Calculated properties

According to r2SCAN+D3, wolframite-type magnesium tungstate has a calculated band gap of 3.81 eV. Experiment gives it a band gap of 4.95 eV (77 K, excitation threshold of thermally stimulated luminescence).
At the GGA-PBEsol level, NbCo3 [P63mc] shows a lattice parameter a of 4.646 Å and a unit-cell edge length c of 15.216 Å.
At the HSE06 hybrid DFT level, BaGa2Si2O8 [C2/c] shows a calculated band gap of 5.98 eV.
At the OFR2 level, tetragonal PtHg [P4/mmm] shows a longitudinal wave velocity v$_l$ of 3.40 km/s, a S-wave velocity V$_S$ of 1.37 km/s and a Debye temp. of 178 K. Experimentally, PtHg (tetragonal, P4/mmm) has a Debye temperature of 206 K (from recoil-free fraction, in two-phase PtHg/Hg2Pt sample, 199Hg Mössbauer spectroscopy).
According to r2SCAN+D4, SmPO4 [P21/c] has a static dielectric constant κ of 10.8. Measurements on it find a static permittivity of 11.1 (ceramic, at microwave frequency).
At the GGA-PBE level, hexagonal erbium (Er) [P6$_3$/mmc] shows a lattice parameter a of 3.583 Å and a unit-cell edge length c of 5.558 Å. Experiment gives it a = 3.559, c = 5.592 Å.
According to PBE+D3, demicheleite-(I) (bismuth sulfoiodide) has a lattice parameter a of 8.457 Å, a b-axis lattice constant of 4.158 Å and a unit-cell edge length c of 10.190 Å. In experiments on BiSI (Pnma), a = 8.516, b = 4.176, c = 10.264 Å (powder, 300 K, synchrotron XRD, on the paper's own axes).
At the RPBE level, orthorhombic PbFeO(BO$_3$) [Pnma] shows a calculated min. direct gap of 0.72 eV.
According to revTPSS, RbCoF3 [Pm-3m] has an atomic volume of 14.2 A^3/atom.
According to r2SCAN meta-GGA, bcc sodium has a lattice parameter a of 4.224 Å. Experiment gives Na (Im-3m) a = 4.291 Å (bcc).
At the HISS level, pyrochlore silver antimonate (r2SCAN-optimized structure) shows a calculated min. direct gap of 3.14 eV. In the lab, it shows a band gap of 2.3 eV (powder, spectroscopic ellipsometry).
At the rVV10 level, tetragonal NdAlGe [I4$_1$md] shows an atomic volume of 22.8 A^3/atom.
At the rVV10 level, orthorhombic Cs$_4$Ge(P$_2$Se$_6$)$_2$ [Pca2$_1$] shows a lattice parameter a of 14.412 Å, a b-axis lattice constant of 7.511 Å and a unit-cell edge length c of 24.805 Å. Measurements on Cs4Ge(P2Se6)2 (Pca21) find a = 14.327, b = 7.62, c = 24.63 Å (293 K, diffraction, on the paper's own axes).
At the BLYP level, orthorhombic RbPSe$_6$ [Pca2$_1$] (remark: it relaxed far from the starting structure) shows a formation enthalpy of -0.34 eV/atom.
According to vdW-DF-cx, 1T-zirconium diselenide has a calculated band gap of 0.07 eV. Experiment gives ZrSe2 (P-3m1) a band gap of 1.18 eV.
According to PBE+D3, Ca$_3$Al$_2$Si$_3$O$_{12}$ garnet has an atomic volume of 10.5 A^3/atom. Measurements on Ca3Al2Si3O12 (Ia-3d) find a volume of 10.37 Å³/atom (100 K, diffraction).